Calculated properties

- LiNbO3-type magnesium titanate: HSE06 hybrid DFT calculated widest DOS gap near the Fermi level E<sub>F</sub> 5.176 eV, calculated HOMO-LUMO gap 5.176 eV [observed: MgTiO3 (R-3): band gap = 3.7 eV (298 K)]
- rubidium chloride (RbCl) [R3m]: HSE06 hybrid DFT calculated widest DOS gap near the Fermi level E<sub>F</sub> 6.007 eV, calculated HOMO-LUMO gap 6.007 eV [observed: RbCl (Fm-3m): band gap = 8.3 eV]
- Si<sub>6</sub>Ge<sub>5</sub>Sn [P-4m2], As atom occupying a Ge lattice site (site 3 of 3), 1 out of 20: OFR2 calculated widest DOS gap near the Fermi level E<sub>F</sub> 0.284 eV, calculated HOMO-LUMO gap 0.000 eV
- orthorhombic MgGeN2 [Pna21], Ni substituting for Ge, 1 in 8: B1WC (remark: doubtful: the run may have ended in a false, metastable or unconverged electronic or spin state) calculated widest DOS gap near the Fermi level E<sub>F</sub> 1.263 eV, calculated HOMO-LUMO gap 0.985 eV, M<sub>tot</sub> per cell 2 Bohr magnetons, maximum local spin moment 1.268 Bohr magnetons [observed: MgGeN2 (Pna21): band gap = 4.28 eV (film, optical transmittance)]
- La2S3 [C2/m], Bi substituting for S (site 2 of 2), 5.56% Bi: HSE06 hybrid DFT calculated widest DOS gap near the Fermi level E<sub>F</sub> 0.842 eV, calculated HOMO-LUMO gap 0.842 eV, M<sub>tot</sub> per cell 1 Bohr magnetons, maximum local spin moment 0.521 Bohr magnetons [observed: undoped La2S3 (phase not stated): band gap = 2.8 eV]
- CsYIn2Br6 [R3]: r2SCAN+D3(BJ) calculated widest DOS gap near the Fermi level E<sub>F</sub> 3.401 eV, calculated HOMO-LUMO gap 3.401 eV
- FrMnF3 [Pm-3m], neutral F vacancy, 30-atom cell: HSE06 hybrid DFT calculated widest DOS gap near the Fermi level E<sub>F</sub> 3.080 eV, calculated HOMO-LUMO gap 1.067 eV, M<sub>tot</sub> per cell 1 Bohr magnetons, maximum local spin moment 4.488 Bohr magnetons
- ScInGaN<sub>3</sub> [Cc]: HSE06 hybrid DFT calculated widest DOS gap near the Fermi level E<sub>F</sub> 3.330 eV, calculated HOMO-LUMO gap 3.330 eV
- LiAgCl<sub>2</sub> [I-42d]: HSE06 hybrid DFT calculated widest DOS gap near the Fermi level E<sub>F</sub> 4.114 eV, calculated HOMO-LUMO gap 4.114 eV
- In<sub>2</sub>Ga<sub>2</sub>Al<sub>3</sub>As<sub>7</sub> [Cm], Mg atom occupying an Al lattice site (site 3 of 3), 1 out of 9: HSE06 hybrid DFT calculated widest DOS gap near the Fermi level E<sub>F</sub> 1.055 eV, calculated HOMO-LUMO gap 0.000 eV
- HoH3O3 [P63/m]: GGA-PBEsol calculated widest DOS gap near the Fermi level E<sub>F</sub> 0.354 eV, calculated HOMO-LUMO gap 0.354 eV
- NaAu<sub>3</sub>HfTe<sub>4</sub> [P-43m]: HSE06 hybrid DFT calculated widest DOS gap near the Fermi level E<sub>F</sub> 1.419 eV, calculated HOMO-LUMO gap 1.419 eV
- beta-gallium telluride, Co atom occupying a Te lattice site, 1 out of 16: B3LYP calculated widest DOS gap near the Fermi level E<sub>F</sub> 0.587 eV, calculated HOMO-LUMO gap 0.587 eV, M<sub>tot</sub> per cell 1 Bohr magnetons, maximum local spin moment 1.873 Bohr magnetons [observed: GaTe (P63/mmc): smallest direct gap = 1.45 eV (film, optical transmission)]
- InAl<sub>3</sub>B<sub>2</sub>As<sub>6</sub> [P1]: GW (G₀W₀@r2SCAN) calculated widest DOS gap near the Fermi level E<sub>F</sub> 0.626 eV, calculated HOMO-LUMO gap 0.626 eV
- Zn2SiO4 [I-42d], Ni substituting for Zn, 1 in 8: HSE06 hybrid DFT calculated widest DOS gap near the Fermi level E<sub>F</sub> 4.288 eV, calculated HOMO-LUMO gap 4.288 eV, M<sub>tot</sub> per cell 2 Bohr magnetons, maximum local spin moment 1.734 Bohr magnetons [observed: undoped Zn2SiO4 (willemite, R-3): band gap = 5.4 eV]
- RuK<sub>2</sub>F<sub>2</sub>Cl<sub>4</sub> [C2/m, #12], neutral Ru monovacancy (V<sub>Ru</sub>), calculated in a cell of 36 atoms: HSE06 hybrid DFT (remark: doubtful) calculated widest DOS gap near the Fermi level E<sub>F</sub> 0.691 eV